Computed values

AgGaGeSe4 (I-4) was studied in r2SCAN meta-GGA, where its electronic dielectric constant equals 7.59, its lowest optical phonon frequency at Γ equals 53 cm^-1 and its ω_max(Γ) with LO–TO splitting equals 311 cm^-1. orthorhombic In(SH)S (Pmn21) was studied in r2SCAN meta-GGA, where its mass density equals 3.77 g/cc, its energy relative to competing phases equals 11 meV/atom and its cohesive energy of the solid equals 3.19 eV per atom. arsenopyrite-type FeAsSe was studied in HSE06 hybrid DFT, where its calculated E_gap equals 1.72 eV. When it is measured, the band gap is 0.6 eV (Arrhenius slope of resistivity). Within r2SCAN meta-GGA, rhombohedral Na5CaO2 (R-3m) is found to have an E_f of -1.21 eV per atom. Within r2SCAN meta-GGA, orthorhombic YRh2B6 (Immm) is found to have an E_f of -0.42 eV per atom. antiperovskite Sr3SnO (Pm-3m) was studied in r2SCAN meta-GGA, where its E_f equals -1.70 eV per atom. 2H-NbSe2 (P63/mmc) was studied in r²SCAN+rVV10, where its mass density equals 6.22 g/cc, its energy relative to competing phases equals -48 meV/atom, its cohesive energy of the solid equals 5.07 eV per atom and its DOS at the Fermi level equals 0.33 per eV per atom. Experimentally, it has a density of 6.3 g/cm³ (2H). Within HSE06 hybrid DFT, trigonal Mo2CCl2 (P-3m1) is found to have a calculated smallest valence-to-conduction band separation at the same k-point of 0.70 eV.